Calculated properties

DFT (r2SCAN) gives Au2CdI4 (I-42m) (remark: without LO-TO splitting) a highest-frequency Γ mode without LO–TO splitting of 141 cm⁻¹.
PET-OMat-S (machine-learned potential) predicts that MnRhPtGa (F$\bar{4}$3m) (remark: without LO-TO splitting) has a highest-frequency Γ mode without LO–TO splitting of 216 cm⁻¹.
hybrid DFT (HSE06) gives Nb2TiC3 (Immm) (remark: without LO-TO splitting) a highest-frequency Γ mode without LO–TO splitting of 661 cm⁻¹.
hybrid DFT (HSE06) gives V$_6$Mo$_3$Al$_2$Zn (Immm) (remark: without LO-TO splitting) a highest-frequency Γ mode without LO–TO splitting of 377 cm⁻¹.
DFT-PBEsol predicts that CuAuAgIn2 (P3m1) (remark: without LO-TO splitting) has a highest-frequency Γ mode without LO–TO splitting of 188 cm⁻¹.
DFT (r2SCAN) gives AgSbAs2 (I-42d) (remark: without LO-TO splitting) a highest-frequency Γ mode without LO–TO splitting of 208 cm⁻¹.
HISS gives Hf$_2$Mn$_3$Ga (R$\bar{3}$m) ((0001) biaxial strain, ε = +1%) (remark: without LO-TO splitting) a highest-frequency Γ mode without LO–TO splitting of 331 cm⁻¹.
r²SCAN+rVV10 gives Sn$_2$O$_3$ (R$\bar{3}$) (+2.4% biaxial strain parallel to (0001), zero out-of-plane strain) (remark: without LO-TO splitting) a highest-frequency Γ mode without LO–TO splitting of 625 cm⁻¹.
DFT (r2SCAN) gives V$_3$Ru (Immm) (fixed Nb$_3$Ru cell) (remark: without LO-TO splitting) a highest-frequency Γ mode without LO–TO splitting of 233 cm⁻¹.
HSE12s+SOC gives Na2Ag2TiS4 (C222) (remark: without LO-TO splitting) a highest-frequency Γ mode without LO–TO splitting of 430 cm⁻¹.
DFT-PBEsol gives HfTiN (P4/nmm) (remark: without LO-TO splitting) a highest-frequency Γ mode without LO–TO splitting of 524 cm⁻¹.
MACE-MPA-0 (machine-learned potential) predicts that TiTe$_2$ (Fd$\bar{3}$m) (remark: without LO-TO splitting) has a highest-frequency Γ mode without LO–TO splitting of 226 cm⁻¹.
MACE-MPA-0 (machine-learned potential) predicts that BaBi$_2$Al$_2$O$_7$ (R32) ((0001) biaxial strain, ε = -0.75%) (remark: without LO-TO splitting) has a highest-frequency Γ mode without LO–TO splitting of 865 cm⁻¹.
Experimentally, unstrained MoP (P-6m2) has a highest zone-centre phonon of 409 cm⁻¹ (single crystal, Raman at room temperature). hybrid DFT (HSE06) gives WC-type MoP (+1.5% shear, axes [0001] and [11$\bar{2}$0]) (remark: without LO-TO splitting) a highest-frequency Γ mode without LO–TO splitting of 435 cm⁻¹.
hybrid DFT (HSE06) gives Hf$_5$Ni (P4/mmm) (remark: without LO-TO splitting) a highest-frequency Γ mode without LO–TO splitting of 146 cm⁻¹.
SevenNet-l3i5 (machine-learned potential) gives SrNi2Al3 (P6/mmm) (remark: without LO-TO splitting) a highest-frequency Γ mode without LO–TO splitting of 350 cm⁻¹.
DFT-PBEsol gives Cs2AgTaSe4 (Fddd) (+2% uniaxial strain along [010], other dimensions held) (remark: without LO-TO splitting) a highest-frequency Γ mode without LO–TO splitting of 278 cm⁻¹.
PET-OMat-S (machine-learned potential) gives WCoAl5 (P4/mmm) (remark: without LO-TO splitting) a highest-frequency Γ mode without LO–TO splitting of 378 cm⁻¹.
DFT-PBEsol gives KAgPtF$_6$ (P312) (remark: without LO-TO splitting) a highest-frequency Γ mode without LO–TO splitting of 565 cm⁻¹.
MACE-MPA-0+D3(BJ) (machine-learned potential) gives Ca$_2$AsPS$_6$ (R3) ((0001) biaxial strain, ε = -0.5%) (remark: without LO-TO splitting) a highest-frequency Γ mode without LO–TO splitting of 518 cm⁻¹.
MACE-MPA-0 (machine-learned potential) predicts that BaCdO$_2$ (P3$_1$21) (remark: without LO-TO splitting) has a highest-frequency Γ mode without LO–TO splitting of 497 cm⁻¹.
SG4 predicts that SrThBr$_6$ (R$\bar{3}$) (fixed SrThCl$_6$ cell) (remark: without LO-TO splitting) has a highest-frequency Γ mode without LO–TO splitting of 190 cm⁻¹.
DFT-PBEsol gives Sc3NiCu2 (Cmmm) (+3% biaxial strain in the (001) plane) (remark: without LO-TO splitting) a highest-frequency Γ mode without LO–TO splitting of 221 cm⁻¹.
DFT-PBEsol predicts that ordered Mg$_{0.5}$Hg$_{0.5}$S (P$\bar{4}$m2) (-3% strain applied along the [100] axis) (remark: without LO-TO splitting) has a highest-frequency Γ mode without LO–TO splitting of 348 cm⁻¹.
DFT (r2SCAN) gives BeIn$_2$SnAs$_2$P$_2$ (C2) (at a pressure of 1 GPa) (remark: without LO-TO splitting) a highest-frequency Γ mode without LO–TO splitting of 534 cm⁻¹.
hybrid DFT (HSE06) predicts that BaZrF$_6$ (Cmme) ((001) biaxial strain, ε = +3%) (remark: without LO-TO splitting) has a highest-frequency Γ mode without LO–TO splitting of 553 cm⁻¹.
DFT-PBEsol predicts that ordered Si$_{0.25}$Ge$_{0.75}$ (Cmcm) (remark: without LO-TO splitting) has a highest-frequency Γ mode without LO–TO splitting of 390 cm⁻¹.
DFT-PBEsol predicts that ZrPdIn (Cmcm) (remark: without LO-TO splitting) has a highest-frequency Γ mode without LO–TO splitting of 199 cm⁻¹.
GFN1-xTB (tight binding) gives InGaAlP$_3$ (Pmm2) (remark: without LO-TO splitting) a highest-frequency Γ mode without LO–TO splitting of 402 cm⁻¹.
DFT-PBEsol gives V$_4$Pd (I4/mmm) (remark: without LO-TO splitting) a highest-frequency Γ mode without LO–TO splitting of 310 cm⁻¹.
DFT-PBEsol predicts that Ga$_3$NAs$_2$ (P3m1) ((10$\bar{1}$0) biaxial strain, ε = -1.2%) (remark: without LO-TO splitting) has a highest-frequency Γ mode without LO–TO splitting of 576 cm⁻¹.
DFT (r2SCAN) predicts that Sc$_4$AsSe$_3$ (Cmmm) (remark: without LO-TO splitting) has a highest-frequency Γ mode without LO–TO splitting of 261 cm⁻¹.